Formula; Symmetry; System; expt.; Theory; Remark; Result
cesium vanadium sulfide CsVS₂; C2/c, #15; -; -; HSE06 hybrid DFT; doubtful: the run may have ended in a false, metastable or unconverged electronic or spin state; maximum site-projected spin moment 0.831 Bohr magnetons
MnPtSe4; P-1; -; -; PBEsol+SOC; -; "maximum site-projected spin moment 3.034 Bohr magnetons; largest orbital moment magnitude on any atom 0.034 Bohr magnetons"
stannite Ag₂CoSnS₄; -; -; -; vdW-DF; -; maximum site-projected spin moment 2.251 Bohr magnetons
MnAl2S2Se2; P1; -; -; HSE06 hybrid DFT; -; maximum site-projected spin moment 4.501 Bohr magnetons
Pb₂Fe₂OS₂F₂; I4/mmm, #139; -; -; HISS; -; maximum site-projected spin moment 3.506 Bohr magnetons
strontium vanadium fluoride SrVF₆; R-3m, #166; +2% (11-20) biaxial strain, out-of-plane dimension fixed; -; r²SCANh; -; "maximum site-projected spin moment 0.836 Bohr magnetons; elastic strain energy 2.580 meV per atom; average in-plane stress (σ_xx + σ_yy)/2 (tensile > 0) 2.226 GPa"
vanadium gallium oxide VGaO₃; R-3, #148; -; -; HSE06 hybrid DFT; -; maximum site-projected spin moment 1.650 Bohr magnetons
SrMn₂NAs; Cmcm, #63; -; -; SOGGA; -; maximum site-projected spin moment 2.490 Bohr magnetons
CdNiSnSe4; I-4; on the lattice of CdZnSnSe4; -; HSE06 hybrid DFT; -; maximum site-projected spin moment 1.328 Bohr magnetons
VZnBr4; C2/m; on the lattice of VCdBr4; -; r²SCAN+rVV10; -; maximum site-projected spin moment 2.698 Bohr magnetons
cesium osmium fluoride CsOsF₆; R-3m, #166; constrained to the FrOsF₆ lattice; -; DFT (PBEsol); -; maximum site-projected spin moment 1.589 Bohr magnetons
manganese aluminum fluoride MnAlF₅; Immm, #71; +2.4% (100) biaxial strain; unstrained MnAlF5 (phase not stated): ordered moment = 4.05 μB (for Mn, 1.2 K); r²SCAN+rVV10; -; "maximum site-projected spin moment 4.418 Bohr magnetons; elastic strain energy 10.04 meV per atom; average in-plane stress (σ_xx + σ_yy)/2 (tensile > 0) 5.311 GPa"
Sr2Pd2FeRuGe4; C222; -; -; vdW-DF2; doubtful; "maximum site-projected spin moment 2.057 Bohr magnetons; alloy formation enthalpy from the I-4m2 parent compounds SrPdRuGe₂ and SrPdFeGe₂ 5.037 meV per atom"
copper chromium indium oxide Cu₂CrInO₄; C2/m, #12; -; -; optB86b-vdW+U; not the ground state; maximum site-projected spin moment 2.937 Bohr magnetons
intermetallic Ti₄Co₃Cu; Pmmm, #47; +4.5% [100]/[010] shear strain; -; WC; doubtful: the result may owe much to the strain of another method's geometry; maximum site-projected spin moment 0.699 Bohr magnetons
Cd2MnI6; P-31m; on the lattice of Ca2MnI6; -; HSE06 hybrid DFT; -; maximum site-projected spin moment 4.563 Bohr magnetons
gadolinium rubidium sodium sulfide Gd₃RbNa₂S₆; C2/m, #12; -; -; B3PW91; -; maximum site-projected spin moment 6.851 Bohr magnetons
VGeO₄; I-4, #82; -2% axial strain in the [001] direction; -; HISS; -; "maximum site-projected spin moment 0.799 Bohr magnetons; elastic strain energy 1.159 meV per atom; uniaxial stress σ (positive in tension) -0.959 GPa"
CrAsSiO; P4/nmm, #129; -; -; PBEsol+SOC; -; "maximum site-projected spin moment 3.320 Bohr magnetons; largest orbital moment magnitude on any atom 0.037 Bohr magnetons"
lanthanum iridium oxide La₆IrO₁₂; R-3, #148; -; -; HSE06 hybrid DFT; -; maximum site-projected spin moment 1.492 Bohr magnetons
CoC2N2S2; C2/m; at 2 GPa; CoC2N2S2 (C2/m) at ambient pressure: ordered moment = 3.02 μB (for Co, 1.5 K, neutron powder diffraction); PBE0; doubtful: the run may have ended in a false, metastable or unconverged electronic or spin state; maximum site-projected spin moment 0.908 Bohr magnetons
iron gold fluoride FeAuF₆; R-3, #148; -0.8% (10-10) biaxial strain; -; BLYP; -; maximum site-projected spin moment 3.765 Bohr magnetons
ZnNi2V2O8; Cmce; -; -; DD-r²SCANH; -; maximum site-projected spin moment 1.741 Bohr magnetons
silver manganese indium telluride AgMn₂InTe₄; I-42m, #121; -; -; mBJ; -; maximum site-projected spin moment 4.170 Bohr magnetons